crystal  symmetry  case  expt.  method  remark  result
BNi₆Sc₂  Fm3̄m  uniaxial ε_[110] = +2.4%, ε⊥ = 0  -  DFT-LDA  -  mean density of states in a window of roughly ±0.2 eV centred on EF 0.661 states/eV per atom
CrAl3  I4/mmm  -  -  r2SCAN meta-GGA  not the ground state  lattice parameter a 3.834 Å; lattice parameter c 16.01 Å; ρ 3.752 g/cm^3; ⟨dNN⟩ 2.711 Å
alpha-AgAlO₂  -  -1.6% axial strain in the [11̄00] direction  -  SOGGA11  -  elastic strain energy 2.746 meV atom⁻¹; uniaxial tensile stress (negative in compression) -4.353 GPa
L10 FeNi  P4/mmm  +1.5% axial strain in the [110] direction  unstrained Fe0.5Ni0.5 (alloy, Fm-3m): saturation moment per atom 1.65 μB (magnetisation)  LDA (VWN)  -  magnetic moment 1.55 μ_B/atom
CaHMnP  P6₃mc  -  -  PBEsol+DMFT  not the ground state  long-time d-shell moment in the paramagnet (maximum over sites) 3.401 Bohr magnetons; maximum short-time (τ = 0) d-shell moment 3.575 Bohr magnetons
CeFeSi₂  Cmcm  -  -  PET-OMat-S (machine-learned potential)  -  volume per atom 16.9 A^3/atom
AsIn₆NP₄  P3m1  -  -  SevenNet-l3i5 (machine-learned potential)  -  polycrystalline shear modulus in the Voigt-Reuss-Hill approximation 30.60 GPa; E_VRH 78.76 GPa; elastic constant C11 103.0 GPa; elastic constant C12 41.80 GPa; elastic constant C13 36.90 GPa; elastic constant C33 117.2 GPa
RhPdIn2  Fm-3m  -  -  vdW-DF-cx  doubtful: it includes the strain energy of another functional's geometry  energy relative to the P4/mmm (form 1) phase 3.66 meV atom⁻¹
HfO₆SrTe  P312  -  -  SevenNet-l3i5 (machine-learned potential)  -  bulk modulus B 85 GPa
Ga4B3As7  R3m  -  -  HSE06 hybrid DFT  -  E_form -0.10 eV atom⁻¹
AsBeCaH  P3m1  -  -  DFT (PBEsol)  -  E_form -0.76 eV atom⁻¹
Nb3Mo3GaGe  R3  -  -  DFT (PBEsol)  -  E_form -0.29 eV atom⁻¹
GeRu₃Si₂Zr₃  P6̄  -  -  PET-OMAD-S (machine-learned potential)  -  volume per atom 15.7 A^3/atom
Hg₃S₄Zn  Amm2  with the lattice vectors of Hg₃ZnSe₄  -  HSE06 hybrid DFT  -  calculated direct gap Eg,dir 0.631 eV
Al₂GaIn₃P₆  C222  -  -  r2SCAN meta-GGA  -  hole effective mass (harmonic mean over directions) 0.259 mₑ
S₃Sr  P4̄2₁m  -  -  DFT (PBEsol)  -  E_form -1.10 eV atom⁻¹
AsTa  Fm3̄m  -  -  HISS  -  mean density of states in a window of roughly ±0.2 eV centred on EF 0.630 states/eV per atom; Fermi-surface average of vF 7.633 10⁵ m/s
FeGaI₆  Cm  -  -  HSE06+D3  -  shortest Ga–neighbor distance in the first coordination shell 2.490 Å; longest Ga–neighbour distance in the first coordination sphere 2.672 Å
alpha-Bi₂O₅Se  -  applied [001]–[100] shear of +3.6%  -  DD-RSH-CAM  -  calculated direct gap Eg,dir 4.992 eV
Ba₄Br₁₀Ge  I4/m  -  -  r2SCAN meta-GGA  -  electron effective mass 1.56 mₑ
C₂H₄P₄  Cc  -  -  HSE06+D3(BJ)  -  calculated direct gap Eg,dir 1.941 eV
Ge₃PbSe₆  Pm  applied [100]–[010] shear of +4.5%  -  r2SCAN+rVV10  -  mean density of states in a window of roughly ±0.2 eV centred on EF 0.310 states/eV per atom; shear stress component 1.057 GPa
AgCl₆FrKLa  F4̄3m  -  -  DFT (PBEsol)  -  volume per atom 31.5 A^3/atom
Mn₂NiO₆Ti  R3  -  -  DFT (PBEsol)  -  lowest optical-branch frequency at the BZ center (negative for an imaginary mode) 161.4 cm⁻¹